Simulation summary

Task: estimate the PBE0@PBE result for CaCdF4 (space group P4/mmm, tetragonal).
Answer: calculated band gap Eg 6.90 eV

Q: What does GGA-PBE give for a W4Mo(010) slab (space group Fmmm, orthorhombic) (film thickness 6.8 Å)?
A: The calculated band gap Eg is 0.00 eV.

Q: What does GGA-PBE give for TiVGeSi3 (space group C222, orthorhombic)?
A: The calculated band gap Eg is 0.00 eV.

In the lab, NiBr2 (R-3m) shows a band gap of 3.5 eV (single crystal, 100 K, photoconductivity).
Task: estimate the LDA (VWN) result for NiBr2 (space group R-3m, rhombohedral).
Answer: calculated band gap Eg 0.22 eV